formula, symmetry, system, method, remark, result, experiment
Al7As5Sb2, R3m, -, PET-OMAD-S+D3(BJ) (machine-learned potential), -, shear modulus (Hill average) 32.08 GPa; Young's modulus (Hill average) 82.75 GPa; elastic constant C11 112.7 GPa; elastic constant C12 43.75 GPa; elastic constant C13 37.50 GPa; elastic constant C33 127.6 GPa, -
Gd2S3-type Y2O3, "Pnma, orthorhombic", +0.8% biaxial strain parallel to (001), GGA-PBEsol, -, volume 12.6 Å³/atom, unstrained Y2O3 (Ia-3): volume = 14.87 Å³/atom (diffraction)
cadmium zinc oxide (CdZn2O3), "I-4m2, tetragonal", -, r²SCAN, -, formation energy -1.47 eV/atom, -
LaYO3, Imma, -, r²SCAN, -, elastic Debye temperature 425.8 K, -
Nb-Ta-V-Al compound Nb2TaV2Al, "C2/m, monoclinic", -, r²SCAN, -, lattice constant a 8.853 Å; lattice constant b 4.945 Å; lattice constant c 5.392 Å; density 8.483 g/cm³; mean distance to the nearest neighbour 2.663 Å; β of the conventional cell 124.7 °, -
Ba4AsS3, Pm-3m, +1.2% biaxial strain in the (111) plane, r²SCAN, -, lattice constant a 6.513 Å; density 4.332 g/cm³; mean distance to the nearest neighbour 3.256 Å; shortest distance from Ba to its first shell of neighbours 3.256 Å; longest distance from Ba to its first shell of neighbours 3.256 Å; strain normal to the (111) plane -1.157 %, -
silver titanium telluride (AgTiTe2), "Cm, monoclinic", -, rMS-RPBEl, -, calculated band gap 0.00 eV, -
Sc3CAs, "Cmcm, orthorhombic", -, BEEF-vdW, -, volume 17.4 Å³/atom, -
Pt4CoAl5, P4/mmm, +3% shear strain between [001] and [100], r²SCAN, -, density of states within about 0.2 eV of the Fermi level 0.309 states/eV per atom; spin polarisation near the Fermi level 5.60 %; largest spin moment on one atom 1.049 μB, -
lead bismuth iodide (Pb2BiI), "R-3m, rhombohedral", -, LDA, -, formation energy -0.32 eV/atom, -
zirconium titanium selenide (ZrTi3Se8), "R-3m, rhombohedral", -, HSE06+D3(BJ), -, formation energy -1.31 eV/atom, -
W-Ni compound WNi8, "I4/mmm, tetragonal", -, r²SCAN, -, calculated band gap 0.00 eV, -
lead cadmium sulfide (PbCd3S4), "Cc, monoclinic", -, PBEsol+D3(BJ), doubtful: it includes the strain energy of another functional's geometry, formation energy -0.59 eV/atom, -
cobalt copper oxide (CoCuO4), "I41md, tetragonal", same cell size and shape as IrCuO4, GGA-PBEsol, -, calculated band gap 0.00 eV, -
potassium gold copper selenide (K2AuCuSe2), "C2/m, monoclinic", same cell size and shape as Rb2AuCuSe2, GGA-PBEsol, -, shear modulus (Hill average) 6.04 GPa; Young's modulus (Hill average) 15.35 GPa; Poisson's ratio (Hill average) 0.270; longitudinal speed of sound in a polycrystal 2.156 km/s; transverse speed of sound in a polycrystal 1.210 km/s, -
magnesium zinc sulfide (Mg2Zn3S5), "Imm2, orthorhombic", +0.5% uniaxial deformation along [010], HSE06, -, calculated band gap 3.66 eV, -
MnIrCoAl, P4222, -, r²SCAN, -, volume 12.8 Å³/atom, -
molybdenum tungsten nitride (MoWN4), "P-6m2, hexagonal", -, HSE06, -, calculated smallest direct gap 1.294 eV; hole mass (harmonic mean over directions) 0.368 m_e, -
Au-Ag-Sn compound AuAg2Sn3, "P63/mmc, hexagonal", -, r²SCAN, -, formation energy 0.00 eV/atom, -
CBrAs, "R3m, rhombohedral", -1% biaxial strain parallel to (0001), r2SCANh, -, calculated band gap 3.87 eV, -
Sc5GeSeS4, "C2/m, monoclinic", +2.4% biaxial strain parallel to (010), HSE06, -, "density of states within about 0.4 eV of the Fermi level 0.192 states/eV per atom; energy relative to the unstrained cell 12.72 meV/atom; mean in-plane stress, positive in tension 3.967 GPa", -
HfVS2Se2, "P-3m1, trigonal", -, rMS-RPBEl, -, magnetic moment 0.17 μB/atom, -
ScAlPAs, "Cm, monoclinic", -, r²SCAN, -, onset of strong absorption (10 per μm) 1.459 eV; reflectance at 589 nm 44.17 %; refractive index at 589 nm 4.469; extinction coefficient at 589 nm 1.451; refractive index at 193 nm 1.519; extinction coefficient at 193 nm 2.316, -
Ba2MnZnO2SeS, "P3m1, trigonal", "AFM, alternating (0001) planes", r²SCAN, -, lattice constant a 4.159 Å; lattice constant c 24.26 Å; density 4.916 g/cm³; mean distance to the nearest neighbour 2.225 Å, -
Fe-Rh-Pd compound FeRh6Pd, "Pmm2, orthorhombic", -, PBEsol+DMFT, not the ground state, largest lasting moment of a d shell in the paramagnet 2.716 μB; largest instantaneous moment of a d shell 2.923 μB, -
BaCa3S4, Cmmm, -, GGA-PBEsol, -, formation energy -2.14 eV/atom, -
SrCaLa2Ag2Se6, Pm, -, r2SCAN0, -, calculated smallest direct gap 2.972 eV, -
VZr3Se5Te3, "P3m1, trigonal", same cell size and shape as VPt3Se5Te3, PBEsol+DMFT, -, largest lasting moment of a d shell in the paramagnet 1.803 μB; largest instantaneous moment of a d shell 2.402 μB; mass enhancement of the quasiparticles 3.101, -
Co-Cu compound Co3Cu, "P63/mmc, hexagonal", -, SCAN+rVV10, -, spin polarisation near the Fermi level -60.90 %; largest spin moment on one atom 1.903 μB, -
nickel boride (Ni2B), "I4/mcm, tetragonal", -, r²SCAN, -, volume 8.5 Å³/atom, volume = 8.82 Å³/atom (diffraction)
TaTi3V6W2, R-3m, R-3m order with 38% unlike pairs, r²SCAN, -, formation energy 0.00 eV/atom, -
TaNbW2, Pmmm, -1.5% biaxial strain in the (001) plane, vdW-DF-cx, -, volume 16.4 Å³/atom, -